{"formula": "CaLaGe3(010) slab", "sg": "Cmcm", "xc": "r2SCAN", "work function [eV]": 2.2}
{"formula": "Cd14SnSe16", "sg": "Cm", "xc": "r2SCAN", "shear modulus [GPa]": 14, "Young's modulus [GPa]": 39}
{"formula": "BaPdS", "sg": "Cmcm", "xc": "r2SCAN", "net magnetic moment [μB/atom]": 0.0}
{"formula": "Li2NiMn3O8", "sg": "P4332", "xc": "r2SCAN", "largest atomic moment [μB]": 2.50, "magnetisation [T]": 0.60, "lead of parallel spins over the best other order [meV per magnetic atom]": -35, "expt.": "ordered moment 2.8 μB (for Mn, at 5 K, by neutron diffraction, on a powder), saturation moment per atom 0.4571 μB (cation-ordered cubic spinel, powder, 2 K, VSM magnetization isotherm)"}
{"formula": "PtGaSi", "sg": "R-3m", "xc": "r2SCAN", "density [g/cm³]": 9.75, "energy above competing phases [meV/atom]": 26, "cohesive energy [eV/atom]": 4.94, "states at Fermi level [per eV per atom]": 0.30}
{"formula": "Sc2ZrNi4Si4", "sg": "Immm", "xc": "r2SCAN", "net magnetic moment [μB/atom]": 0.0}
{"formula": "Na5TlC12(BH4)2", "sg": "P-3m1", "xc": "r2SCAN", "formation energy [eV/atom]": -0.2}
{"formula": "Ba3Hg(PF6)8", "sg": "Amm2", "xc": "r2SCAN", "net magnetic moment [μB/atom]": 0.0}
{"formula": "Ba12Zr9Mo2O36", "sg": "P-3m1", "xc": "r2SCAN", "formation energy [eV/atom]": -3.4}
{"formula": "Rb2Na(10-13) slab", "sg": "P63/mmc", "xc": "r2SCAN+rVV10", "work function [eV]": 2.0}
{"formula": "HfZr3Fe6Al2", "sg": "Cm", "xc": "r2SCAN", "net magnetic moment [μB/atom]": 0.9}
{"formula": "Tl2Ni3Fe3Te6", "sg": "P1", "xc": "r2SCAN", "volume [Å³/atom]": 24}
{"formula": "SrBiGe(OH)Se3", "sg": "C2/m", "xc": "r2SCAN+rVV10", "computed band gap [eV]": 1.0}
{"formula": "ordered Na0.5Li1.5O(111) slab", "sg": "Ia-3", "xc": "r2SCAN", "ionization energy [eV]": 3.8}
{"formula": "LaNi5 (lanthanum pentanickel)", "sg": "P6/mmm", "case": "(20-21) face", "xc": "LDA", "surface energy [J/m2]": 2.1}
{"formula": "VNi20Sn2B6", "sg": "Fm-3m", "xc": "r2SCAN", "net magnetic moment [μB/atom]": 0.0}